Computed values

In1 Mg2 N4 Sb1 (Pmn2_1) / r²SCAN / ρ: 5.09 g/cc / energy relative to the most stable decomposition products: 7 meV/atom / atomisation energy per atom: 3.89 eV/atom
Mg2Mn3O7 (P-1) / r²SCAN / B0: 141 GPa
La4 O7 Se3 Si2 (I4_1/amd) / HSE06 / enthalpy of formation: -3.04 eV/atom
Ba1 Cu1 Fe1 O5 Y1 (P4mm) / r²SCAN / magnetic moment: 0.00 μB/atom
Mn7C3 (Pnma) / r²SCAN+DMFT at 600 K with a fixed double counting, paramagnetic / paramagnetic DMFT band gap: 0.0 eV / largest equal-time local moment ⟨m_z²⟩^(1/2) from dynamical mean-field theory (DMFT): 2.42 Bohr magnetons / maximum persistent local magnetic moment along one axis in the paramagnetic state (DMFT): 1.23 Bohr magnetons
ordered ZnTe0.2Se0.8 (R3m) / r²SCAN+rVV10 / computed Eg: 0.98 eV
(11-24)-oriented As2 In2 O1 Rb2 surface (P6_3/mmc) / r²SCAN+rVV10 / surface energy σ: 0.59 J m-2
Co3In2Sn2 (Immm) / r²SCAN / enthalpy of formation: 0.12 eV/atom
ordered InAs0.875P0.125 (F-43m) / r²SCAN+rVV10 / shear modulus: 29 GPa / tensile modulus: 76 GPa
Cd1 Li2 S4 Si1 (Pmn2_1) / HSE06 / computed smallest direct band-gap energy Eg,dir: 3.89 eV / ρ: 2.83 g/cc / energy relative to the most stable decomposition products: -30 meV/atom [measured: band gap 3.76 eV, density 2.88 g/cm³ (orthorhombic, X-ray density)]
CaNi2O4 (Cmcm) / r²SCAN / B0: 183 GPa
AlB2-type BaGa2 (P6/mmm) / r²SCAN+rVV10 / magnetic moment: 0.00 μB/atom
KMo2(P2O7)2 (P-1) / r²SCAN+U / magnetic moment: 0.00 μB/atom
In5 O14 Sc3 Ta1 (P321) / PBEsol / enthalpy of formation: -2.20 eV/atom
Zr6ZnSn (Fm-3m) / r²SCAN / enthalpy of formation: -0.29 eV/atom
Be1 Cd3 S4 (I-42m) / AFQMC on the volume (with the RPA's size correction) / AFQMC bulk modulus: 72.2 GPa / V0 (AFQMC): 21.62 Å³ per atom / relative AFQMC correction to the equilibrium volume: -2.0 %